DFT results

Task: estimate the r²SCAN result for Hf11N15 (C2/m).
Answer: formation energy per atom -1.75 eV per atom

Q: What does r2SCAN+U give for Nd2NiO4 (I4/mmm, No. 139)?
A: The formation energy per atom is -2.95 eV per atom.

Q: What does r²SCAN give for BaRu2Sb2 (I4/mmm, No. 139)?
A: The shear modulus is 36 GPa and the tensile modulus is 90 GPa.

Q: What does r²SCAN give for Y2Hf2Mo7O28 (C2/c, No. 15)?
A: The calculated density is 4.21 g/cc, the formation energy ΔE_cp relative to the most competing phases is -4 meV atom⁻¹ and the E_coh is 6.22 eV per atom.

Task: estimate the r2SCAN+rVV10 result for the (001) facet of Na4W11Si18 (I4/mmm, No. 139).
Answer: surface energy σ 0.32 J/m²

Q: What does DD-r2SCANH with spin-orbit coupling give for Sn3BN3 (P63/m, No. 176)?
A: The excess of the smallest direct bandgap over the fundamental bandgap at the DD-r2SCANH level is 0.14 eV.

Task: estimate the r²SCAN result for Y5Mo2O12 (C2/m, No. 12) (remark: the magnetic order is undecided).
Answer: net magnetization 0.05 μB per atom

Q: What does an estimate of Ce³⁺'s light (r2SCAN+U ΔSCF and a learned potential's force constants, scaled to measurement) give for GdI3 (R-3)?
A: The estimated Ce³⁺ 5d→4f emission energy is 2.84 eV.

Task: estimate the r²SCAN result for TiAuIn (F-43m, No. 216).
Answer: net magnetization 0.00 μB per atom

Task: estimate the r2SCAN+U result for CaPbFeAlO5 (P212121, No. 19).
Answer: shear modulus 63 GPa and tensile modulus 159 GPa

Task: estimate the r²SCAN result for Si31C (I-43m, No. 217).
Answer: calculated density 2.36 g/cc and E_coh 4.72 eV per atom

Q: What does r²SCAN give for BaGe2 (P4332)?
A: The mean atomic volume is 27.9 Å³/atom.
As measured, BaGe2 (I41/amd) has a volume of 27.93 Å³/atom (diffraction).